formula  symmetry  system  method  remark  result  experiment
Ag1 Er1 Te2 (001)  No. 113  film thickness 9.4 Å  PBEsol+D3(BJ)+U+SOC  -  net magnetization 0.71 μB per atom  -
Al4 Ir1 Si2 Y1  No. 123  Pd-on-Ir substitution, 1 out of 4  DFT-r2SCAN  -  lattice constant a 4.186 Å; c-axis lattice parameter 8.071 Å; average of the 8 shortest interatomic distances from the doping site 2.517 Å; ΔV_atom/V_atom 0.095 %  -
Ca2 Sn1 Zn1  No. 123  -  rev-vdW-DF2  -  density of states N(E) averaged over approximately E_F ± 0.4 eV 0.442 states/eV per atom  -
Al5 Co1 Cu2 Ni2  No. 99  Mn-on-Cu substitution (next to 8 Al, 5 Cu and 1 Ni), 1 out of 8  DFT-PBEsol  -  energy of substitution -0.19 eV  -
InSn2Sb3  I4/mmm  Se substituting for Sb (next to 1 In and 5 Sn), 1 in 15  DFT-r2SCAN  -  energy of substitution -0.82 eV  -
β-WO3  No. 60  Hf-on-W substitution, 1 out of 8  vdW-DF-C09  doubtful: the moment doesn't fit the electron count, so bands are partly filled on this k-mesh  total spin magnetic moment of the cell 1.332 μB; maximum atom-resolved spin moment 0.100 μB  -
Ba1 O3 Ti1  No. 38  As-on-Ti substitution, 1 out of 6  DFT-r2SCAN  -  computed largest spacing between adjacent energy levels near the Fermi level 0.782 eV; computed occupied-unoccupied gap 0.274 eV  undoped Ba1 O3 Ti1 (P4mm): band gap = 3.2 eV
K2 N6 Ni1 O12 Pb1  No. 202  C-on-N substitution, 1 out of 12  r²SCAN+rVV10  -  total spin magnetic moment of the cell 3 μB; maximum atom-resolved spin moment 1.506 μB  -
ZrIn2  -  (001) film, about 14 Å thick, with Sn for the outermost In  DFT-r2SCAN  -  density of states N(E) averaged over approximately E_F ± 0.2 eV 0.457 states/eV per atom  -
C5 Ge1 Si6  No. 6  -  DFT-PBEsol  -  density of states N(E) averaged over approximately E_F ± 0.4 eV 0.090 states/eV per atom  -
Ca1 F6 In1  No. 225  -  WC  doubtful: it includes the strain energy of another functional's geometry  heat of formation -2.59 eV atom⁻¹  -
Fe3N2  Pnma  (001) surface, 22.0 Å film  AM05  -  E_vac − E_F 4.54 eV  -
B1 W2  No. 140  Ni-on-W substitution, 1 out of 16  AM05  doubtful: it includes the strain energy of another functional's geometry  energy of substitution 0.55 eV  -
Al2 B3 Ga2 P7  No. 8  neutral P-on-B antisite defect (site 3 of 3), supercell size: 42 atoms  DFT-r2SCAN  -  mean radial displacement of the defect's first coordination shell (positive outward) 0.244 Å; max. displacement of host atoms 0.325 Å  -
Na2 Nb1 S4 V1  No. 187  neutral missing S atom (3-fold site), supercell size: 32 atoms  AM05  doubtful: the moment doesn't fit the electron count, so bands are partly filled on this k-mesh  total spin magnetic moment of the cell 2.132 μB; maximum atom-resolved spin moment 1.123 μB  -
D022 TaAl3  No. 139  Ag-on-Al substitution (site 1 of 2), 1 out of 27  DFT-HSE06  -  energy of substitution 1.45 eV  -
As3 B5 P1 Sb1 (11-20)  No. 160  film thickness 3.4 Å  r²SCAN+D3(BJ)-ATM  -  electron affinity χ 4.11 eV  -
Fe1 Nb1 Ta4  No. 12  -  DFT-r2SCAN  -  ν (Hill average) 0.347; longitudinal sound velocity v_l (polycrystalline) 4.373 km/s; polycrystalline transverse sound velocity 2.119 km/s; Debye temperature from elastic constants 276.8 K  -
Al2 Ga1 Y1  No. 123  neutral Y self-interstitial, supercell size: 32 atoms  DFT-r2SCAN  -  max. displacement of host atoms 0.732 Å  -
Mo2S3Se  P-6m2  neutral Se-on-Mo antisite (site 2 of 3), 36-atom cell  r²SCAN+rVV10  -  mean radial displacement of the defect's first coordination shell (positive outward) 0.129 Å; max. displacement of host atoms 0.170 Å  -
Ba1 Mn1 P2 Se8 (10-10)  No. 147  film thickness 10.5 Å  r²SCAN+rVV10  -  maximum atom-resolved spin moment 3.487 μB  -
Co1 Ru5 Ta2  No. 123  neutral missing Ru atom (next to 8 Ru and 4 Ta), supercell size: 32 atoms  DFT-r2SCAN  -  density of states N(E) averaged over approximately E_F ± 0.4 eV 1.058 states/eV per atom  -
V4Fe5Al  P4/mmm  (110) surface, 4.0 Å film  DFT-r2SCAN  doubtful  E_vac − E_F 4.39 eV  -
Hf3 S2 Se1 Te3  No. 146  isolated sheet, 1L  HSEsol  doubtful  electron affinity χ 4.63 eV  -